{"compound": "cubic Hf1 O6 Sn2 Ti1", "space_group": "Fm-3m", "method": "DFT-r2SCAN", "calculated bandgap energy [eV]": 2.2}
{"compound": "trigonal Co6 Pd1", "space_group": "P-3m1", "method": "MEAM (force field)", "lowest zone-center optical phonon frequency (negative if imaginary) [cm-1]": 33.67}
{"compound": "Ni", "space_group": "Fm-3m", "method": "DFT (LDA)", "incompressibility [GPa]": 260, "experiment": "bulk modulus 186 GPa"}
{"compound": "Mg3Sc2N4", "space_group": "C2/c", "method": "DFT-PBE", "mean atomic volume [Å³/atom]": 13}
{"compound": "Y2TaNbO8", "space_group": "C2", "system": "+1.5% uniaxial strain along [010]", "method": "HSE06@PBE", "calculated direct band gap [eV]": 5.966}
{"compound": "tetragonal ordered Sr0.5Ca0.5S", "space_group": "P4/mmm", "method": "rVV10", "incompressibility [GPa]": 56}
{"compound": "rhombohedral ordered Ge0.25Si0.75O2", "space_group": "R3m", "method": "DFT-r2SCAN", "calculated bandgap energy [eV]": 5.5}
{"compound": "orthorhombic O6 Sc1 Sn2 Ta1", "space_group": "Amm2", "method": "DFT-PBE", "theoretical density [g/cc]": 6.517, "mean nearest-neighbour distance [Å]": 2.010, "unit cell dimension a [Å]": 8.075, "lattice parameter b [Å]": 5.889, "lattice parameter c [Å]": 5.994, "mean distance d_avg of the 12 nearest atoms from the Sn site [Å]": 2.942}
{"compound": "monoclinic Al2 Co1 Ru1", "space_group": "P2_1", "system": "biaxial ε∥ = +1.5%, (100) plane", "method": "DFT (LDA)", "unit cell dimension a [Å]": 4.590, "lattice parameter b [Å]": 4.695, "lattice parameter c [Å]": 4.733, "theoretical density [g/cc]": 6.968, "mean nearest-neighbour distance [Å]": 2.398, "minimum first-shell distance around Ru [Å]": 2.438}
{"compound": "cubic C3 Ge5", "space_group": "P-43m", "system": "uniaxial strain ε = -1% along [001]", "method": "GFN1-xTB (tight binding)", "calculated bandgap energy [eV]": 0.0}
{"compound": "rock-salt YN", "space_group": "Fm-3m", "method": "revTPSS", "remark": "doubtful: it includes the strain energy of another functional's geometry", "formation energy per atom [eV/atom]": -1.8, "experiment": "formation enthalpy -71.5 kcal/mol (fcc, 298 K)"}
{"compound": "trigonal H3 Li2 Na1", "space_group": "P-3m1", "system": "uniaxial strain ε = +2% along [11-20]", "method": "MACE-MPA-0 (machine-learned potential)", "mean atomic volume [Å³/atom]": 10}